Calculated properties

r2SCAN+rVV10 gives a neutral As interstitial in Rb2As3 [Fmmm] (30-atom cell) a theoretical largest spacing between adjacent energy levels near the Fermi level of 0.706 eV and a theoretical E_LUMO − E_HOMO of 0.000 eV.

GW (G₀W₀@r2SCAN) predicts that GeNO2 [Pm] has a theoretical largest spacing between adjacent energy levels near the Fermi level of 6.004 eV and a theoretical E_LUMO − E_HOMO of 6.004 eV.

MS2 predicts that monoclinic BiInO4 [P2/c] has a theoretical largest spacing between adjacent energy levels near the Fermi level of 1.242 eV and a theoretical E_LUMO − E_HOMO of 0.076 eV.

HSE06 predicts that a Sb substitutional on Te in tetragonal GaCuBe2Te4 [I-42m] (1-in-16 replacement) has a theoretical largest spacing between adjacent energy levels near the Fermi level of 1.198 eV and a theoretical E_LUMO − E_HOMO of 0.000 eV.

HSE06 gives a Na substitutional on Ag in monoclinic HgAg2GeSe2Te2 [C2] (1-in-8 replacement) a theoretical largest spacing between adjacent energy levels near the Fermi level of 0.516 eV and a theoretical E_LUMO − E_HOMO of 0.516 eV.

HSE06 predicts that the neutral Ca vacancy in orthorhombic PtCa2O4 [Cmmm] (28 atoms/cell) has a theoretical largest spacing between adjacent energy levels near the Fermi level of 1.760 eV, a theoretical E_LUMO − E_HOMO of 0.413 eV, a net spin magnetisation per cell of 2 μB and a largest local spin magnetic moment μ_spin of 0.286 μB.

vdW-DF2 predicts that orthorhombic ZrIBr2 [Amm2] has a theoretical largest spacing between adjacent energy levels near the Fermi level of 0.934 eV and a theoretical E_LUMO − E_HOMO of 0.068 eV.

HSE06 gives monoclinic ordered Ga0.375Al0.625As0.75Sb0.25 [Cm] a theoretical largest spacing between adjacent energy levels near the Fermi level of 0.720 eV and a theoretical E_LUMO − E_HOMO of 0.720 eV.

r2SCAN gives Zn substituting for Cd in Cu2CdSnTe4 [I-42m] (1 in 4) a theoretical largest spacing between adjacent energy levels near the Fermi level of 0.350 eV and a theoretical E_LUMO − E_HOMO of 0.120 eV.

r2SCAN+D3(BJ) gives the neutral Te vacancy (site 1 of 2) in rhombohedral ordered In0.75Ga0.25Te0.5Se0.5 [R3m] (32 atoms/cell) a theoretical largest spacing between adjacent energy levels near the Fermi level of 0.478 eV and a theoretical E_LUMO − E_HOMO of 0.478 eV.

PBEsol predicts that the neutral Se vacancy (site 3 of 3) in orthorhombic Ba2Se3 [Cmc2_1] (30 atoms/cell) has a theoretical largest spacing between adjacent energy levels near the Fermi level of 1.254 eV and a theoretical E_LUMO − E_HOMO of 1.254 eV.

HSE06 gives the neutral Zn vacancy (site 2 of 4) in monoclinic Zn4Cd3S7 [Cm] (28 atoms/cell) a theoretical largest spacing between adjacent energy levels near the Fermi level of 2.142 eV, a theoretical E_LUMO − E_HOMO of 0.000 eV and a largest local spin magnetic moment μ_spin of 0.345 μB.

HISS gives an isolated sheet of NpSeO5 (remark: doubtful) a theoretical largest spacing between adjacent energy levels near the Fermi level of 4.712 eV.

HSE06 gives AgInTe2 [I-42d] a theoretical largest spacing between adjacent energy levels near the Fermi level of 0.953 eV and a theoretical E_LUMO − E_HOMO of 0.953 eV. Experimentally, it has a band gap of 0.96 eV.

PBEsol predicts that a neutral S vacancy (5-fold site) in Ba6ZrS8 [Fm-3m] (30-atom cell) (remark: doubtful: the moment doesn't fit the electron count, so bands are partly filled on this k-mesh) has a theoretical largest spacing between adjacent energy levels near the Fermi level of 1.664 eV and a theoretical E_LUMO − E_HOMO of 0.000 eV.

HSE06 gives the neutral P vacancy (site 1 of 3) in monoclinic AlGa6P3As4 [Cm] (42 atoms/cell) (remark: doubtful: a missing or small moment may come from starting with too little spin, or none) a theoretical largest spacing between adjacent energy levels near the Fermi level of 0.390 eV, a theoretical E_LUMO − E_HOMO of 0.000 eV, a net spin magnetisation per cell of 0.000 μB and a largest local spin magnetic moment μ_spin of 0.000 μB.

r2SCAN+D3(BJ)-ATM gives a Ge substitutional on O in delafossite InCuO2 (1-in-26 replacement) a theoretical largest spacing between adjacent energy levels near the Fermi level of 0.582 eV and a theoretical E_LUMO − E_HOMO of 0.582 eV.

HSE06 predicts that a neutral Sb-on-As antisite (site 3 of 5) in Ga2Al6As5Sb3 [Cm] (48-atom cell) has a theoretical largest spacing between adjacent energy levels near the Fermi level of 0.823 eV and a theoretical E_LUMO − E_HOMO of 0.823 eV.

MS2 gives a Cl substitutional on S in a sheet of SrS2O6 (25% Cl-doped) (remark: doubtful) a theoretical largest spacing between adjacent energy levels near the Fermi level of 2.408 eV.

HSE06 predicts that a Mg substitutional on Al (site 2 of 4) in trigonal Al4Ga2AsSb5 [P3m1] (1-in-16 replacement) (remark: doubtful) has a theoretical largest spacing between adjacent energy levels near the Fermi level of 0.670 eV, a net spin magnetisation per cell of 0.000 μB and a largest local spin magnetic moment μ_spin of 0.000 μB.

HISS+SOC predicts that the neutral S vacancy (site 1 of 3) in rhombohedral Sn3HfS7Se [R3m] (24 atoms/cell) has a theoretical largest spacing between adjacent energy levels near the Fermi level of 0.736 eV and a theoretical E_LUMO − E_HOMO of 0.736 eV.

r2SCAN predicts that a Cl substitutional on F (2-fold site) in monoclinic YBaF5 [C2/c] (1-in-20 replacement) has a theoretical largest spacing between adjacent energy levels near the Fermi level of 7.332 eV and a theoretical E_LUMO − E_HOMO of 7.332 eV.

HSE06 predicts that a neutral S-on-Zr antisite defect (site 2 of 2) in monoclinic ZrS2 [C2/m] (36 atoms/cell) has a theoretical largest spacing between adjacent energy levels near the Fermi level of 1.836 eV and a theoretical E_LUMO − E_HOMO of 1.836 eV. Experimentally, undoped ZrS2 (P-3m1) has a band gap of 1.82 eV.

HSE06 gives Sb substituting for S (site 1 of 3) in hexagonal Ga2S3 [P61] (1 in 18) a theoretical largest spacing between adjacent energy levels near the Fermi level of 0.877 eV, a theoretical E_LUMO − E_HOMO of 0.504 eV, a net spin magnetisation per cell of 1 μB and a largest local spin magnetic moment μ_spin of 0.295 μB. Experiment gives undoped Ga2S3 (α) an optical gap of 3.42 eV (77 K).